Simulation summary

1. Mg3(BO3)2 in Pnnm: DFT (r2SCAN) electronic part of the relative permittivity (ε$_{el}$) 2.75
2. CuInTe2 in I-42d: hybrid DFT (HSE06) θ$_D$ 203 K; vs experiment: Debye temperature 195 K (chalcopyrite, calorimetric, 0 K value, low-temperature specific heat)
3. zincblende indium monoarsenide: optB88-vdW (remark: without LO-TO splitting) top zone-centre optical mode 201 1/cm; vs experiment: highest zone-centre phonon 218.7 cm⁻¹ (zinc blende, 300 K, micro-Raman backscattering)
4. monoclinic Zn$_2$P$_2$S$_6$ (zinc hexathiohypodiphosphate) in #12: MS2 average volume per atom 21.1 Å³ per atom
5. orthorhombic Ba$_8$Sn$_4$S$_{15}$ in #29: DFT (LDA) ΔE$_f$ -1.55 eV atom⁻¹
6. rocksalt burnt lime: MACE-MPA-0 (a learned potential that was trained on PBE), at its own relaxed structure and not DFT's ΔE$_f$ -2.92 eV atom⁻¹; vs experiment: formation enthalpy -635 kJ/mol, or -3.29 eV/atom (298 K, Kubaschewski thermochemical tables)
7. monoclinic Tl$_2$BiP$_2$S$_7$ in #15, lattice parameters and atomic positions from r2SCAN+rVV10: HSE06 with spin-orbit coupling calculated minimum direct band gap 2.35 eV
8. ilmenite iron titanium trioxide in #148: DFT-PBE average volume per atom 10.5 Å³ per atom; vs experiment: volume 10.53 Å³/atom (diffraction)
9. alpha-beryllium dichloride: optB88-vdW lattice parameter a 5.136 Å, cell length b 9.688 Å, lattice parameter c 5.234 Å; vs experiment: a = 5.285, b = 9.807, c = 5.227 Å (diffraction, on the paper's own axes)
10. MnB4 in P21/c: AM05 lattice parameter a 5.370 Å, cell length b 5.332 Å, lattice parameter c 5.407 Å, β 114.52 degrees; vs experiment: a = 5.476, b = 5.367, c = 5.502 Å (monoclinic, Peierls-distorted, single crystal, 300 K, P21/c setting, single-crystal X-ray diffraction, on the paper's own axes)
11. ZnTe in F-43m, on the r2SCAN+rVV10 structure: G₀W₀@r2SCAN, plus r2SCAN's shift by spin-orbit coupling calculated minimum direct band gap 2.37 eV; vs experiment: band gap 2.26 eV (cubic, 300 K)
12. CeCo3B2 in P6/mmm: r2SCAN+D4 net magnetization 0.00 Bohr magnetons per atom